First-principles data

[SevenNet-l3i5 (machine-learned potential)] GaInO2 in #166: cell volume per atom = 14.9 A^3/atom
[PET-OMAD-S (machine-learned potential)] Al3BiTe2 in #139: cell volume per atom = 24.5 A^3/atom
[SevenNet-0 (machine-learned potential)] Cu3In in #194: cell volume per atom = 14.3 A^3/atom
[SevenNet-0 (machine-learned potential)] Zn2In2As2SeS in Pm, 1 + 1 superlattice: cell volume per atom = 26.1 A^3/atom
[r²SCAN] LaPtAuZn2 in P4/nmm: cell volume per atom = 20.0 A^3/atom
[MS-B86bl] AlTa2W in #123: cell volume per atom = 16.7 A^3/atom
[optB88-vdW] tetragonal S2Si in #122: cell volume per atom = 21.9 A^3/atom [measured: volume 21.34 Å³/atom (diffraction)]
[MACE-MPA-0 (machine-learned potential)] PbPdSe in #29: cell volume per atom = 23.3 A^3/atom